NaRhS2 (P-3m1) | PBEsol | mean atomic volume: 17.5 A^3/atom
tetragonal CS$_{2}$ (P4$_{2}$/mnm), at p = 2 GPa | r2SCAN+rVV10 | mean atomic volume: 22.0 A^3/atom
rhombohedral Ca$_{2}$AuO$_{2}$Cl (R$\bar{3}$m), +1% isotropic strain within the (0001) plane | LDA | mean atomic volume: 17.9 A^3/atom
trigonal SiSb$_{4}$Se$_{7}$ (P$\bar{3}$m1) | r2SCAN+rVV10 | mean atomic volume: 26.0 A^3/atom
Hf3Pt2NiGe3 (P3m1) | PBEsol | mean atomic volume: 18.1 A^3/atom
orthorhombic Pt$_{4}$Al$_{5}$Ge (Cmmm) | r²SCAN | mean atomic volume: 15.2 A^3/atom
CaTiF6 (Fm-3m) | vdW-DF-C09 | mean atomic volume: 17.4 A^3/atom; vs experiment: CaTiF6 (R-3m): volume = 16.99 Å³/atom (diffraction)
trigonal GaAl$_{2}$P$_{3}$ (P3m1), -1.6% uniaxial deformation along [0001] | MACE-MPA-0 (machine-learned potential) | mean atomic volume: 20.6 A^3/atom
cubic Ag$_{7}$Pb (Fm$\bar{3}$m) | r2SCAN+rVV10 | mean atomic volume: 18.2 A^3/atom
tetragonal LiZr$_{4}$TiGe$_{4}$ (P4/m) | HISS+SOC | mean atomic volume: 18.1 A^3/atom
cubic ZrRh (Pm$\bar{3}$m) | PBEsol | mean atomic volume: 17.2 A^3/atom; vs experiment: volume = 17.24 Å³/atom (diffraction)
KAsNb2O6 (Amm2), at 6 GPa | r²SCAN | mean atomic volume: 12.8 A^3/atom
Gd2S3-type Y$_{2}$O$_{3}$, at p = 10 GPa | HSE06 | mean atomic volume: 12.0 A^3/atom; vs experiment: Y2O3 (Ia-3) at ambient pressure: volume = 14.87 Å³/atom (diffraction)
monoclinic HfTi$_{2}$Si$_{3}$ (C2) | PBEsol | mean atomic volume: 15.3 A^3/atom
rhombohedral CdWF$_{6}$ (R$\bar{3}$) | r²SCAN (remark: doubtful) | mean atomic volume: 19.8 A^3/atom
Cr8Co (I4/mmm), +1.2% uniaxial strain along [100] | SevenNet-l3i5 (machine-learned potential) | mean atomic volume: 11.6 A^3/atom